Formula & Symmetry & Case & Theory & ΔG$_{pbx}$ (pH 7, 1.23 V) [eV per atom] & Mole fraction of constituent elements other than O and H leached or evolved as gas at 1.23 V, pH 7 [%] & Volume ratio of oxygen-containing solid products to the parent phase at pH 7 and 1.23 V \\
\hline
Ba$_3$Ge$_2$C$_6$H$_3$ & R3m & pH: 7 & a Pourbaix diagram (r²SCAN, with tabulated energies of ions and oxides) & 4.28 & 100 & 0.0 \\